{"compound": "Mn2Fe3Co4Ni3", "space_group": "Cm, #8", "system": "neutral vacancy on the cobalt sublattice (V_Co) (next to 5 Co, 4 Mn and 3 Ni), 36-atom simulation cell, with respect to the elemental phases", "method": "PBEsol", "remark": "doubtful: the cells may be in different spin or electronic states, so their differences needn't come from the stated change", "defect formation energy [eV]": 2.0}
{"compound": "Pd3In", "space_group": "P6_3/mmc, #194", "method": "rVV10", "remark": "doubtful: it includes the strain energy of another functional's geometry", "energy of formation [eV per atom]": -0.4, "experiment": "Pd3In (I4/mmm): formation enthalpy -212.6 kJ/mol, or -0.5509 eV/atom (powder, 320 K, liquid-tin solution calorimetry)"}
{"compound": "Gd2Ge2O7", "space_group": "C2/m, #12", "system": "sulfur substitutional on oxygen (S_O) (site 3 of 3), substituted fraction x = 1/21", "method": "DD-RSH-CAM", "calculated widest gap near the Fermi level [eV]": 6.067, "calculated gap between filled and empty levels [eV]": 6.067, "net spin moment of the cell [μB]": 42, "largest spin moment on one atom [μB]": 6.982}
{"compound": "Ag4Zn5Al", "space_group": "P4/mmm, #123", "method": "PBEsol", "volume [Å³ per atom]": 15}
{"compound": "Ir3Ga2Al", "space_group": "P4/mmm, #123", "method": "r2SCAN", "density of states within about 0.2 eV of the Fermi level [states/eV per atom]": 0.349}
{"compound": "WMo3S2Se6", "space_group": "Pm", "system": "neutral Se vacancy (site 2 of 6), 24-atom cell", "method": "r2SCAN+rVV10", "calculated widest gap near the Fermi level [eV]": 0.359, "calculated gap between filled and empty levels [eV]": 0.359}
{"compound": "PtAl3", "space_group": "Pnma, #62", "system": "(100) slab, 6.8 Å thin film", "method": "PBEsol", "surface energy [J/m²]": 1.5}
{"compound": "Li3BiO4", "space_group": "P2/c, #13", "method": "HSE06@PBE", "remark": "doubtful", "calculated widest gap near the Fermi level [eV]": 3.129}
{"compound": "Mg2Ir2Si", "space_group": "P4/mbm", "method": "PBEsol", "lowest optical phonon at the zone centre (negative if imaginary) [cm⁻¹]": 76.79}
{"compound": "CrFCl2", "space_group": "Immm, #71", "method": "LDA", "largest spin moment on one atom [μB]": 2.971}
{"compound": "MgHfPtZn", "space_group": "F-43m, #216", "method": "PET-OMAD-S (machine-learned potential)", "energy of formation [eV per atom]": -0.6}
{"compound": "Sc2Rh3Ga", "space_group": "P-3m1, #164", "system": "(10-10) slab, 11.4 Å thin film", "method": "PBEsol", "work function [eV]": 3.9}
{"compound": "chalcopyrite CdSiAs2", "space_group": "I-42d", "method": "TPSSh", "calculated widest gap near the Fermi level [eV]": 1.349, "calculated gap between filled and empty levels [eV]": 1.349, "experiment": "band gap 1.6 eV"}
{"compound": "RbCdSbBr2Cl4", "space_group": "C2, #5", "method": "PBEsol", "mean electronic relative permittivity": 3.382, "long-wavelength refractive index (mean over directions)": 1.839}
{"compound": "BaPd4B", "space_group": "Pnma, #62", "system": "(001) slab, 11.9 Å thin film", "method": "PBEsol", "density of states within about 0.2 eV of the Fermi level [states/eV per atom]": 0.269}
{"compound": "Ti2PtPdIn2", "space_group": "P-6m2, #187", "system": "lead substitutional on indium (Pb_In) (next to 3 Pd, 2 Pt and 6 Ti), substituted fraction x = 1/12", "method": "N12", "remark": "doubtful: it includes the strain energy of another functional's geometry", "substitution energy [eV]": 0.8}
{"compound": "Y3Ru2Zn", "space_group": "P4/mmm", "system": "(110) surface, 7.2 Å film", "method": "r2SCAN", "surface energy [J/m²]": 1.5}
{"compound": "CaHI", "space_group": "P4/nmm", "system": "sheet, 2 layers", "method": "PBEsol+D3(BJ)", "calculated band gap [eV]": 3.6}
{"compound": "Sc2SbTe", "space_group": "R-3m, #166", "system": "(11-20) slab, 6.2 Å thin film", "method": "LDA", "calculated band gap [eV]": 0.0}
{"compound": "Mg3Hf2", "space_group": "R-3m, #166", "system": "(11-20) slab, 6.3 Å thin film", "method": "MS0", "density of states within about 0.2 eV of the Fermi level [states/eV per atom]": 0.722}
{"compound": "Hf3Co2Zn3", "space_group": "P-62m, #189", "method": "MACE-MPA-0 (machine-learned potential)", "energy of formation [eV per atom]": -0.3}
{"compound": "BaY2O4", "space_group": "Fd-3m", "method": "SCAN0", "calculated band gap [eV]": 5.8}
{"compound": "HfRhZn2", "space_group": "Cmm2", "method": "PBEsol+DMFT", "largest lasting moment of a d shell in the paramagnet [μB]": 0.039, "largest instantaneous moment of a d shell [μB]": 1.154, "mass enhancement of the quasiparticles": 1.027}
{"compound": "TaMnCo2", "space_group": "Fm-3m", "system": "(110) surface, 6.2 Å film", "method": "r2SCAN+rVV10", "net moment [μB per atom]": 1.2}
{"compound": "W3VS5Se3", "space_group": "P3m1, #156", "system": "neutral vacancy on the sulfur sublattice (v_S) (site 5 of 5), 36 atoms/cell", "method": "HSE06+D3(BJ)", "net spin moment of the cell [μB]": 3.009, "largest spin moment on one atom [μB]": 1.124}
{"compound": "ordered Ge0.625Si0.375", "space_group": "Amm2, #38", "system": "antimony substitutional on germanium (Sb_Ge) (site 3 of 4), substituted fraction x = 1/20", "method": "LDA", "calculated widest gap near the Fermi level [eV]": 0.217, "calculated gap between filled and empty levels [eV]": 0.000}
{"compound": "Ag2CuSnS4", "space_group": "I-4, #82", "system": "neutral oxygen interstitial defect (O_i), 32-atom simulation cell, with respect to the elemental phases", "method": "optPBE-vdW", "remark": "doubtful: it includes the strain energy of another functional's geometry", "defect formation energy [eV]": -0.4}
{"compound": "InAlSe2", "space_group": "C2/c", "system": "(001) surface, 7.4 Å film", "method": "HSE06", "calculated smallest direct gap [eV]": 2.036}
{"compound": "TiPdP", "space_group": "Pnma, #62", "method": "PBEsol", "lowest optical phonon at the zone centre (negative if imaginary) [cm⁻¹]": 84.73}
{"compound": "NdRh2B2C", "space_group": "I4/mmm, #139", "system": "(100) slab, 3.8 Å thin film", "method": "r2SCAN", "net moment [μB per atom]": 0.5}
{"compound": "Zr4Pd3PtSnGeSi2", "space_group": "Cm, #8", "method": "r2SCAN", "calculated band gap [eV]": 0.7}
{"compound": "wolframite-type ZnMoO4", "system": "(001) slab, 4.9 Å thin film", "method": "HSE06", "electron affinity [eV]": 4.0}